Calculations on cubic InCuNiSn (F-43m) (on the lattice of AuCuNiSn) with LDA yield a density of states within about 0.2 eV of the Fermi energy of 0.471 states/eV per atom, a Fermi-surface average of vF of 7.237 10⁵ m/s and a largest local magnetic moment (spin contribution) of 0.000 μ_B. With PET-OMat-S (machine-learned potential), we obtain for trigonal Ni3AgInBi (P3m1) a Hill-averaged shear modulus GH of 25.27 GPa, a Young's modulus (Voigt–Reuss–Hill average) of 70.21 GPa, a second-order elastic constant C11 of 153.2 GPa, a second-order elastic constant C12 of 102.2 GPa, a second-order elastic constant C13 of 72.57 GPa and a second-order elastic constant C33 of 153.0 GPa. With GGA-PBEsol, we obtain for orthorhombic FeCoNi (Imm2) a net spin moment of 1.6 μB per atom. In experiments on Fe0.3333Co0.3333Ni0.3333 (alloy, Fm-3m), the saturation moment per atom is 1.7 μB (5 K, SQUID magnetometry). With PBE+D3(BJ), we obtain for monoclinic SnSi3O8 (C2/m) a direction-averaged hole mass mh (harmonic mean) of 1.332 m₀. Calculations on tetragonal Cs2IBr (P4/mmm) with PET-MAD-S 1.6 (machine-learned potential) yield a lowest ω_opt(Γ) (< 0 if imaginary) of 39.59 cm-1. With PET-OMAD-S (machine-learned potential), we obtain for trigonal Ge5C3 (P3m1) a lowest ω_opt(Γ) (< 0 if imaginary) of 35.11 cm-1. Calculations on trigonal Ge5Si (P-3m1) with GFN1-xTB (tight binding) yield a volume per atom of 24 Å³ per atom. With rev-vdW-DF2, we obtain for InScAsI (P-6m2) (on the lattice of InGaAsI) (remark: doubtful) a density of states within about 0.2 eV of the Fermi energy of 0.207 states/eV per atom. With GGA-PBEsol, we obtain for monoclinic Pb4SeSTe2 (P2/m) a bulk elastic modulus of 50 GPa. Calculations on rhombohedral TaNbCN (R-3m) (R-3m order with 38% unlike pairs) with LDA yield a density of states within about 0.4 eV of the Fermi energy of 0.309 states/eV per atom. With optB88-vdW, we obtain for rhombohedral Ti2NbTa2C5 (R3m) (at 4.5 GPa) a density of states within about 0.2 eV of the Fermi energy of 0.302 states/eV per atom. Calculations on monoclinic Ge2STe (Cm) with LDA yield a calculated direct band gap of 0.455 eV. Calculations on A15 V3Co (+1.6% biaxial strain in the (001) plane) with MEAM (force field) yield an elastic strain energy of 4.775 meV atom⁻¹ and an average of the two in-plane principal stresses (tension taken as positive) of 3.658 GPa. With LDA, we obtain for a free-standing 2D crystal of ZrSn2S6 (on the lattice of ZrSn2Se6) a calculated direct band gap of 1.095 eV. With GGA-PBE, we obtain for monoclinic LuScTa2O8 (Cm) (-3% uniaxial strain along [100]) an elastic strain energy of 7.569 meV atom⁻¹ and a uniaxial stress (tension positive) of -5.354 GPa. With GGA-PBE, we obtain for a free-standing 2D crystal of Sb2Se2Te (-1.5% biaxial strain in its plane) an EA of 4.6 eV. With GGA-PBEsol, we obtain for CoNi3Si4 (Pm) an E_form of -0.6 eV per atom. With GGA-PBEsol, we obtain for SnMgTe2 (R-3m) (at 3 GPa) a density of states within about 0.2 eV of the Fermi energy of 0.071 states/eV per atom. Calculations on orthorhombic MoW2S9 (Cmmm) (at 3 GPa) with GGA-PBEsol yield an a-axis lattice constant of 8.911 Å, a lattice parameter b of 15.42 Å, a lattice constant c of 4.585 Å, a ρ of 3.965 g cm⁻³, a mean NN distance of 2.298 Å and a minimum first-shell distance around W of 2.293 Å. Calculations on rhombohedral ScGa2AlO6 (R3) (+3% biaxial strain in the (0001) plane, other dimensions held) with HSEsol yield a calculated Eg of 4.6 eV. Calculations on PdPtCo2O4 (C2/m) (-3% biaxial strain in the (100) plane) with GGA-PBEsol yield a distance from cobalt to the furthest atom in its first coordination sphere of 1.870 Å and a relative change in the (100) interplanar spacing of 1.710 %. Calculations on InN (P63/mmc) with PET-OMAD-S (machine-learned potential) yield an E_form of 0.4 eV per atom. In the lab, InN (P63mc) shows a formation enthalpy of -4.2 kcal/mol (298 K). Calculations on rock-salt NbC with GGA-PBE yield a ρ of 7.769 g cm⁻³, a mean NN distance of 2.238 Å, an a-axis lattice constant of 4.476 Å and an average distance from the Nb site to its 6 nearest neighbors of 2.238 Å. Experimentally, it has a density of 7.8 g/cm³ (298 K) and a = 4.469 Å (diffraction). Calculations on CoNiGe2 (Pmn21) (-1% biaxial strain in the (001) plane) with GGA-PBE yield a volume per atom of 13 Å³ per atom.